At the DFT-HSE06 level, GaAlAsP in R3m (temperature: 300, grain: 20) shows a largest principal value of the lattice thermal conductivity tensor at room temperature (HSE06, phonon BTE) of 52.32 W/mK, a directionally averaged lattice thermal conductivity κ_L of the isotopically pure crystal at room temperature from the HSE06 phonon BTE of 49.19 W/mK, a 4ph share of the total scattering rate of heat-carrying phonons at room temperature (HSE06 phonon BTE) of 8.6 %, a phonon MFP at 50% of cumulative κ_L at room temperature from the HSE06 Boltzmann transport equation of 196.1 nm, a κ_lat (a axis, 300 K, HSE06 BTE) of 52.32 W/mK and a lattice contribution to the thermal conductivity along b at room temperature (Boltzmann transport, HSE06 hybrid functional) of 52.32 W/mK. At the DFT-HSE06 level, the gallium chromium fluoride GaCrF₆ in R3̄ (temperature: 300) (remark: without scattering by spins) shows a largest principal value of the lattice thermal conductivity tensor at room temperature (HSE06, phonon BTE) of 11.21 W/mK, a directionally averaged lattice thermal conductivity κ_L of the isotopically pure crystal at room temperature from the HSE06 phonon BTE of 8.83 W/mK, a κ_lat (a axis, 300 K, HSE06 BTE) of 7.62 W/mK, a lattice contribution to the thermal conductivity along b at room temperature (Boltzmann transport, HSE06 hybrid functional) of 7.62 W/mK and a lattice part of the thermal conductivity parallel to c at room temperature (Boltzmann transport theory, HSE06 hybrid DFT) of 11.21 W/mK. According to DFT-HSE06, thortveitite (Sc₂Si₂O₇) in C2/m has a largest principal value of the lattice thermal conductivity tensor at room temperature (HSE06, phonon BTE) of 11.49 W/mK. According to DFT-HSE06, tetragonal AgGaS₂ (temperature: 300) has a largest principal value of the lattice thermal conductivity tensor at room temperature (HSE06, phonon BTE) of 1.54 W/mK, a directionally averaged lattice thermal conductivity κ_L of the isotopically pure crystal at room temperature from the HSE06 phonon BTE of 1.49 W/mK, a 4ph share of the total scattering rate of heat-carrying phonons at room temperature (HSE06 phonon BTE) of 28.0 %, a phonon MFP at 50% of cumulative κ_L at room temperature from the HSE06 Boltzmann transport equation of 47.3 nm, a κ_lat (a axis, 300 K, HSE06 BTE) of 1.54 W/mK and a lattice contribution to the thermal conductivity along b at room temperature (Boltzmann transport, HSE06 hybrid functional) of 1.54 W/mK. In experiments on it, the thermal conductivity is 1.5 W/(m K) (in the basal plane, 300 K). According to DFT-HSE06, scheelite-type CaWO₄ (temperature: 300) has a largest principal value of the lattice thermal conductivity tensor at room temperature (HSE06, phonon BTE) of 2.41 W/mK, a directionally averaged lattice thermal conductivity κ_L of the isotopically pure crystal at room temperature from the HSE06 phonon BTE of 2.38 W/mK, a 4ph share of the total scattering rate of heat-carrying phonons at room temperature (HSE06 phonon BTE) of 5.9 %, a phonon MFP at 50% of cumulative κ_L at room temperature from the HSE06 Boltzmann transport equation of 7.6 nm, a κ_lat (a axis, 300 K, HSE06 BTE) of 2.41 W/mK and a lattice contribution to the thermal conductivity along b at room temperature (Boltzmann transport, HSE06 hybrid functional) of 2.41 W/mK. When it is measured, the thermal conductivity is 4.6 W/(m K) (single crystal). According to DFT-HSE06, the thallium zinc gallium oxide TlZnGaO₄ in R3m has a largest principal value of the lattice thermal conductivity tensor at room temperature (HSE06, phonon BTE) of 15.31 W/mK. At the DFT-HSE06 level, CaSnGeO5 in C2/c shows a largest principal value of the lattice thermal conductivity tensor at room temperature (HSE06, phonon BTE) of 2.56 W/mK. At the DFT-HSE06 level, the magnesium zirconium oxide MgZrO₃ in R3̄ (temperature: 300) shows a largest principal value of the lattice thermal conductivity tensor at room temperature (HSE06, phonon BTE) of 8.46 W/mK, a directionally averaged lattice thermal conductivity κ_L of the isotopically pure crystal at room temperature from the HSE06 phonon BTE of 8.58 W/mK, a 4ph share of the total scattering rate of heat-carrying phonons at room temperature (HSE06 phonon BTE) of 4.6 %, a phonon MFP at 50% of cumulative κ_L at room temperature from the HSE06 Boltzmann transport equation of 54.4 nm, a κ_lat (a axis, 300 K, HSE06 BTE) of 8.46 W/mK and a lattice contribution to the thermal conductivity along b at room temperature (Boltzmann transport, HSE06 hybrid functional) of 8.46 W/mK. According to DFT-HSE06, BaSiN₂ in Cmce (temperature: 300) has a largest principal value of the lattice thermal conductivity tensor at room temperature (HSE06, phonon BTE) of 8.78 W/mK, a directionally averaged lattice thermal conductivity κ_L of the isotopically pure crystal at room temperature from the HSE06 phonon BTE of 6.83 W/mK, a 4ph share of the total scattering rate of heat-carrying phonons at room temperature (HSE06 phonon BTE) of 6.0 %, a phonon MFP at 50% of cumulative κ_L at room temperature from the HSE06 Boltzmann transport equation of 21.1 nm, a κ_lat (a axis, 300 K, HSE06 BTE) of 8.78 W/mK and a lattice contribution to the thermal conductivity along b at room temperature (Boltzmann transport, HSE06 hybrid functional) of 3.15 W/mK. According to DFT-HSE06, wurtzite ZnTe in P63mc has a largest principal value of the lattice thermal conductivity tensor at room temperature (HSE06, phonon BTE) of 15.43 W/mK. According to DFT-HSE06, the lutetium molybdenum oxide LuMoO₄ in P1̄ (temperature: 300) has a largest principal value of the lattice thermal conductivity tensor at room temperature (HSE06, phonon BTE) of 8.52 W/mK, a directionally averaged lattice thermal conductivity κ_L of the isotopically pure crystal at room temperature from the HSE06 phonon BTE of 6.92 W/mK, a 4ph share of the total scattering rate of heat-carrying phonons at room temperature (HSE06 phonon BTE) of 3.6 %, a phonon MFP at 50% of cumulative κ_L at room temperature from the HSE06 Boltzmann transport equation of 38.6 nm, a κ_lat (a axis, 300 K, HSE06 BTE) of 7.50 W/mK and a lattice contribution to the thermal conductivity along b at room temperature (Boltzmann transport, HSE06 hybrid functional) of 7.05 W/mK. According to DFT-HSE06, orthorhombic MgGeN₂ in Pna2₁ has a largest principal value of the lattice thermal conductivity tensor at room temperature (HSE06, phonon BTE) of 69.63 W/mK and an increase in lattice thermal conductivity on isotopic purification at room temperature (HSE06) of 10.2 %. At the DFT-HSE06 level, ZnInAlS4 in I-4 (temperature: 300) shows a largest principal value of the lattice thermal conductivity tensor at room temperature (HSE06, phonon BTE) of 12.03 W/mK, a directionally averaged lattice thermal conductivity κ_L of the isotopically pure crystal at room temperature from the HSE06 phonon BTE of 11.09 W/mK, a 4ph share of the total scattering rate of heat-carrying phonons at room temperature (HSE06 phonon BTE) of 9.0 %, a phonon MFP at 50% of cumulative κ_L at room temperature from the HSE06 Boltzmann transport equation of 175.5 nm, a κ_lat (a axis, 300 K, HSE06 BTE) of 10.42 W/mK and a lattice contribution to the thermal conductivity along b at room temperature (Boltzmann transport, HSE06 hybrid functional) of 10.42 W/mK. At the DFT-HSE06 level, the magnesium zirconium nitride MgZrN₂ in I4₁/amd shows a largest principal value of the lattice thermal conductivity tensor at room temperature (HSE06, phonon BTE) of 13.56 W/mK and an increase in lattice thermal conductivity on isotopic purification at room temperature (HSE06) of 2.19 %. According to DFT-HSE06, the lanthanum praseodymium aluminum oxide LaPr₃Al₄O₁₂ in R32 has a largest principal value of the lattice thermal conductivity tensor at room temperature (HSE06, phonon BTE) of 8.82 W/mK and an increase in lattice thermal conductivity on isotopic purification at room temperature (HSE06) of 0.08 %. According to DFT-HSE06, AgBTeS in Cc has a largest principal value of the lattice thermal conductivity tensor at room temperature (HSE06, phonon BTE) of 1.26 W/mK. According to DFT-HSE06, SrGa2O4 in P21/m (temperature: 300) has a largest principal value of the lattice thermal conductivity tensor at room temperature (HSE06, phonon BTE) of 10.18 W/mK, a directionally averaged lattice thermal conductivity κ_L of the isotopically pure crystal at room temperature from the HSE06 phonon BTE of 8.21 W/mK, a 4ph share of the total scattering rate of heat-carrying phonons at room temperature (HSE06 phonon BTE) of 4.3 %, a phonon MFP at 50% of cumulative κ_L at room temperature from the HSE06 Boltzmann transport equation of 43.0 nm, a κ_lat (a axis, 300 K, HSE06 BTE) of 10.17 W/mK and a lattice contribution to the thermal conductivity along b at room temperature (Boltzmann transport, HSE06 hybrid functional) of 8.19 W/mK. At the DFT-HSE06 level, CuBSeS in Cc shows a largest principal value of the lattice thermal conductivity tensor at room temperature (HSE06, phonon BTE) of 7.97 W/mK. At the DFT-HSE06 level, beta-Cu2V2O7 in C2/c (temperature: 300) (remark: without scattering by spins) shows a largest principal value of the lattice thermal conductivity tensor at room temperature (HSE06, phonon BTE) of 2.80 W/mK, a directionally averaged lattice thermal conductivity κ_L of the isotopically pure crystal at room temperature from the HSE06 phonon BTE of 2.05 W/mK, a κ_lat (a axis, 300 K, HSE06 BTE) of 1.49 W/mK, a lattice contribution to the thermal conductivity along b at room temperature (Boltzmann transport, HSE06 hybrid functional) of 2.27 W/mK and a lattice part of the thermal conductivity parallel to c at room temperature (Boltzmann transport theory, HSE06 hybrid DFT) of 2.76 W/mK. According to DFT-HSE06, PdSeO₄ in C2/c (temperature: 300) has a largest principal value of the lattice thermal conductivity tensor at room temperature (HSE06, phonon BTE) of 8.68 W/mK, a directionally averaged lattice thermal conductivity κ_L of the isotopically pure crystal at room temperature from the HSE06 phonon BTE of 6.31 W/mK, a 4ph share of the total scattering rate of heat-carrying phonons at room temperature (HSE06 phonon BTE) of 35.4 %, a phonon MFP at 50% of cumulative κ_L at room temperature from the HSE06 Boltzmann transport equation of 41.8 nm, a κ_lat (a axis, 300 K, HSE06 BTE) of 8.05 W/mK and a lattice contribution to the thermal conductivity along b at room temperature (Boltzmann transport, HSE06 hybrid functional) of 3.47 W/mK. According to DFT-HSE06, cubic Sc₂O₃ in Ia3̄ (temperature: 300) has a largest principal value of the lattice thermal conductivity tensor at room temperature (HSE06, phonon BTE) of 14.20 W/mK, a directionally averaged lattice thermal conductivity κ_L of the isotopically pure crystal at room temperature from the HSE06 phonon BTE of 14.24 W/mK, a 4ph share of the total scattering rate of heat-carrying phonons at room temperature (HSE06 phonon BTE) of 2.1 %, a phonon MFP at 50% of cumulative κ_L at room temperature from the HSE06 Boltzmann transport equation of 71.3 nm, a κ_lat (a axis, 300 K, HSE06 BTE) of 14.20 W/mK and a lattice contribution to the thermal conductivity along b at room temperature (Boltzmann transport, HSE06 hybrid functional) of 14.20 W/mK. Measurements on Sc2O3 (Ia-3) find a thermal conductivity of 16.5 W/(m K) (bixbyite, 303 K, undoped). According to DFT-HSE06, quaternary Heusler TiFeCoAl (temperature: 300) has a largest principal value of the lattice thermal conductivity tensor at room temperature (HSE06, phonon BTE) of 91.32 W/mK, a directionally averaged lattice thermal conductivity κ_L of the isotopically pure crystal at room temperature from the HSE06 phonon BTE of 109.30 W/mK, a 4ph share of the total scattering rate of heat-carrying phonons at room temperature (HSE06 phonon BTE) of 7.0 %, a phonon MFP at 50% of cumulative κ_L at room temperature from the HSE06 Boltzmann transport equation of 77.9 nm, a κ_lat (a axis, 300 K, HSE06 BTE) of 91.32 W/mK and a lattice contribution to the thermal conductivity along b at room temperature (Boltzmann transport, HSE06 hybrid functional) of 91.32 W/mK. At the HSE06+D3 level, Sr2SCl2 in R-3m (temperature: 300) shows a largest principal value of the lattice thermal conductivity tensor at room temperature (HSE06, phonon BTE) of 4.57 W/mK, a directionally averaged lattice thermal conductivity κ_L of the isotopically pure crystal at room temperature from the HSE06 phonon BTE of 3.51 W/mK, a 4ph share of the total scattering rate of heat-carrying phonons at room temperature (HSE06 phonon BTE) of 9.8 %, a phonon MFP at 50% of cumulative κ_L at room temperature from the HSE06 Boltzmann transport equation of 26.6 nm, a κ_lat (a axis, 300 K, HSE06 BTE) of 4.57 W/mK and a lattice contribution to the thermal conductivity along b at room temperature (Boltzmann transport, HSE06 hybrid functional) of 4.57 W/mK. At the DFT-HSE06 level, the cadmium zinc sulfide Cd₄ZnS₅ in R3m shows a largest principal value of the lattice thermal conductivity tensor at room temperature (HSE06, phonon BTE) of 9.95 W/mK.